Simulation summary

* perovskite caesium calcium fluoride: DFT-PBE ν_VRH 0.260, polycrystalline P-wave velocity 4.575 km s⁻¹, polycrystalline transverse sound velocity 2.605 km s⁻¹, Debye temperature from elastic wave velocities 322.2 K
* zinc-blende ZnSe in F-43m: DFT-PBEsol ν_VRH 0.310, polycrystalline P-wave velocity 4.404 km s⁻¹, polycrystalline transverse sound velocity 2.312 km s⁻¹, Debye temperature from elastic wave velocities 273.5 K [experimental value: Poisson's ratio 0.28 (zinc blende), longitudinal speed of sound 4.27 km/s (298 K), transverse speed of sound 2.46 km/s, Debye temperature 271.7 K (calorimetric, extrapolated to 0 K)]
* NaCl-type scandium monobismuthide: PET-OMAD-S (machine-learned potential) ν_VRH 0.243, polycrystalline P-wave velocity 3.573 km s⁻¹, polycrystalline transverse sound velocity 2.081 km s⁻¹, Debye temperature from elastic wave velocities 231.6 K
* antifluorite dipotassium monosulfide: DFT (LDA) ν_VRH 0.304, polycrystalline P-wave velocity 4.379 km s⁻¹, polycrystalline transverse sound velocity 2.323 km s⁻¹, Debye temperature from elastic wave velocities 246.2 K
* cubic trivanadium silicide: DFT-PBEsol ν_VRH 0.420, polycrystalline P-wave velocity 6.531 km s⁻¹, polycrystalline transverse sound velocity 2.421 km s⁻¹, Debye temperature from elastic wave velocities 352.1 K [experimental value: Poisson's ratio 0.298, longitudinal speed of sound 7.12 km/s (by ultrasound), transverse speed of sound 3.82 km/s (by ultrasound), Debye temperature 530 K]
* rock-salt caesium fluoride: PET-OMAD-S (machine-learned potential) ν_VRH 0.313, polycrystalline P-wave velocity 2.909 km s⁻¹, polycrystalline transverse sound velocity 1.519 km s⁻¹, Debye temperature from elastic wave velocities 170.2 K [experimental value: Poisson's ratio 0.318 (Voigt-Reuss-Hill average of Haussühl's measured elastic constants), Debye temperature 245 K (from measurements near half the Debye temperature)]
* caesium auride in Pm-3m, under biaxial strain of -1.2% in the (110) plane: DFT-PBEsol ν_VRH 0.281, polycrystalline P-wave velocity 1.894 km s⁻¹, polycrystalline transverse sound velocity 1.045 km s⁻¹, Debye temperature from elastic wave velocities 105.9 K [experimental value: unstrained CsAu (CsCl type, Pm-3m): Debye temperature 72 K (from Moessbauer data, at 1 bar, Au-197 Moessbauer)]
* BeTe in F-43m: PET-OMAD-S (machine-learned potential) ν_VRH 0.230, polycrystalline P-wave velocity 4.630 km s⁻¹, polycrystalline transverse sound velocity 2.743 km s⁻¹, Debye temperature from elastic wave velocities 322.1 K
* Na in C2/m: DFT-PBEsol (remark: doubtful) ν_VRH 0.318, polycrystalline transverse sound velocity 1.785 km s⁻¹, Debye temperature from elastic wave velocities 180.9 K [experimental value: Na (Im-3m): transverse speed of sound 1620 m/s (at 12 MHz); Na (bcc, Im-3m): Poisson's ratio 0.342, Debye temperature 160 K (calorimetric)]
* zinc-blende gallium monophosphide in F-43m: DFT-PBEsol ν_VRH 0.240, empirical Vickers hardness estimate 8.036 GPa, polycrystalline P-wave velocity 6.113 km s⁻¹, polycrystalline transverse sound velocity 3.576 km s⁻¹, Debye temperature from elastic wave velocities 434.3 K [experimental value: Poisson's ratio 0.31 (single crystal), Knoop hardness 9.45 GPa (25 g load, varies by ±1550 MPa with indenter orientation), longitudinal speed of sound 6.32 km/s (298 K), transverse speed of sound 3.75 km/s, Debye temperature 445 K (cubic, 300 K)]
* ScRh3B in Pm-3m: DFT-PBEsol ν_VRH 0.286, polycrystalline P-wave velocity 6.375 km s⁻¹, polycrystalline transverse sound velocity 3.491 km s⁻¹, Debye temperature from elastic wave velocities 486.6 K
* zinc-blende indium monophosphide: DFT-PBEsol ν_VRH 0.293, empirical Vickers hardness estimate 4.875 GPa, polycrystalline P-wave velocity 4.800 km s⁻¹, polycrystalline transverse sound velocity 2.599 km s⁻¹, Debye temperature from elastic wave velocities 294.0 K [experimental value: Poisson's ratio 0.36, Knoop hardness 535 kgf/mm² (sphalerite, H15 load), longitudinal speed of sound 5.13 km/s, transverse speed of sound 3.08 km/s, Debye temperature 321 K (zincblende, 300 K)]
* TiMo3 in Cmmm: DFT-r2SCAN ν_VRH 0.312, polycrystalline P-wave velocity 6.319 km s⁻¹, polycrystalline transverse sound velocity 3.303 km s⁻¹, Debye temperature from elastic wave velocities 439.1 K
* rock-salt zinc monoxide in Fm-3m: DFT-PBEsol ν_VRH 0.335, polycrystalline P-wave velocity 6.352 km s⁻¹, polycrystalline transverse sound velocity 3.162 km s⁻¹, Debye temperature from elastic wave velocities 494.3 K [experimental value: ZnO (P63mc): transverse speed of sound 2.945 km/s (300 K); ZnO (hexagonal, point group 6mm, P63mc): longitudinal speed of sound 6.4 km/s (single crystal, extensional mode); ZnO (wurtzite, P63mc): Poisson's ratio 0.35 (Voigt average from measured single-crystal stiffnesses), Debye temperature 419.1 K (298 K, from elastic constants, Hill average of single-crystal elastic constants, ultrasonic pulse)]
* galena (PbS) in Fm-3m: DFT-PBEsol ν_VRH 0.267, polycrystalline P-wave velocity 3.676 km s⁻¹, polycrystalline transverse sound velocity 2.072 km s⁻¹, Debye temperature from elastic wave velocities 232.7 K [experimental value: Poisson's ratio 0.27 (cubic, polycrystal, 293 K), longitudinal speed of sound 3.77 km/s (galena, mean value for mineral), transverse speed of sound 1900 m/s (300 K, ultrasonic pulse-echo), Debye temperature 225 K (NaCl type, calorimetric)]
* NaCl-type strontium monosulfide, 2 GPa: DFT-PBEsol ν_VRH 0.250, polycrystalline P-wave velocity 5.369 km s⁻¹, polycrystalline transverse sound velocity 3.098 km s⁻¹, Debye temperature from elastic wave velocities 346.7 K